BeMgGeSiAs4 in I-4, lattice parameters set to MnBeGeSiAs4 values
functional: DFT (PBEsol)
remark: without LO-TO splitting
highest Γ-point phonon frequency: 504 cm⁻¹

Sn4Ag in Ccce
functional: optB88-vdW
calculated electronic band gap: 0.00 eV

InCu2Au in P4/mmm
functional: DFT (PBEsol)
DOS near EF (about ±0.2 eV): 0.280 states/eV per atom
VRH shear modulus G: 37.63 GPa
E_Hill: 103.5 GPa
elastic constant C11: 185.3 GPa
elastic constant C12: 109.2 GPa
elastic constant C13: 126.9 GPa

LuInB2O6 in R-3
functional: r2SCAN+D3(BJ)-ATM
ε∞ (isotropic average): 3.344
n∞ (orientational average): 1.829
ne − no: -0.092

CuInLa2 in Fm-3m
functional: MACE-MPA-0 (machine-learned potential)
remark: without LO-TO splitting
highest Γ-point phonon frequency: 113 cm⁻¹

ordered Ba2MgSb1.5As0.5 in Cm
functional: hybrid DFT (HSE06)
calculated minimum direct energy gap: 1.326 eV

TlKO2 in P-3m1, lattice parameters set to KInO2 values
functional: hybrid DFT (HSE06)
calculated minimum direct energy gap: 2.528 eV

Ta2NbIn in P4/mmm, on the lattice of Zr2NbIn
functional: DFT (LDA)
DOS near EF (about ±0.2 eV): 0.579 states/eV per atom

ordered In0.2Ga0.4Al0.4As in I-4m2, -1.5% uniaxial strain parallel to [110]
functional: DFT (r2SCAN)
energy difference ΔE with respect to the unstrained lattice: 1.255 meV/atom
applied uniaxial stress (σ > 0 for tension): -1.104 GPa

SiBr3 in R-3
functional: SevenNet-l3i5+D3(BJ) (machine-learned potential)
atomic volume: 33.9 Å3/atom
measured: SiBr3 (C2/m): volume 33.76 Å³/atom (173 K, diffraction)

AlSb2O4Br in P4/mmm
functional: DFT (LDA)
CBM effective mass: 0.24 mₑ

ZnNiRhZr in F-43m
functional: MACE-MPA-0 (machine-learned potential)
remark: doubtful: the cell is unstable against strain in DFT
elastic constant C11: 150.1 GPa
elastic constant C12: 155.1 GPa
elastic constant C44: 63.60 GPa

Mg2ZnAs2 in P3m1, -0.75% biaxial strain in the (0001) plane
functional: DFT (PBEsol)
calculated electronic band gap: 0.52 eV

VTiGe in P4/nmm
functional: DFT (LDA)
remark: doubtful: it includes the strain energy of another functional's geometry
formation enthalpy: -0.63 eV per atom

Sn2CdBr6 in C2/m
functional: r2SCAN+rVV10
bulk modulus: 20 GPa

BeGePAs in Cc
functional: hybrid DFT (HSE06)
a: 7.474 Å
unit-cell parameter b: 7.474 Å
cell length c: 6.481 Å
crystallographic density Dx: 4.208 g cm⁻³
average nearest-neighbour interatomic distance: 2.230 Å
lattice parameter β (conventional cell): 125.2 degrees

ordered Sn0.5Ge0.5S0.25Te0.75 in R3m, +1.5% (0001) biaxial strain
functional: DFT (r2SCAN)
a: 4.296 Å
cell length c: 43.52 Å
crystallographic density Dx: 5.712 g cm⁻³
average nearest-neighbour interatomic distance: 2.868 Å
shortest Sn–neighbor distance in the first coordination shell: 2.757 Å
longest Sn–X distance (X = first-shell neighbor): 3.423 Å

AuAg3Se2 in R32
functional: DFT (PBEsol)
CBM effective mass: 0.34 mₑ

In6Cu2YLa in Amm2
functional: DFT (r2SCAN)
a: 6.299 Å
unit-cell parameter b: 6.296 Å
cell length c: 11.73 Å
crystallographic density Dx: 7.452 g cm⁻³
average nearest-neighbour interatomic distance: 2.717 Å

cubic OsBaO3, at 4 GPa
functional: DFT (PBEsol)
softest optical mode frequency at q = 0 (negative if unstable): 125.5 cm⁻¹

AsAt3 in R-3
functional: r2SCAN+rVV10
atomic volume: 39.7 Å3/atom

Mg2SeCl2 in P-3m1
functional: r2SCAN+D3(BJ)
remark: doubtful
direction-averaged hole mass mh (harmonic mean): 0.524 mₑ

AlZr2 in P-62m
functional: DFT (LDA)
formation enthalpy: -0.25 eV per atom

HfVSe2Te2 in P-3m1
functional: PBEsol+DMFT
calculated electronic band gap: 0.00 eV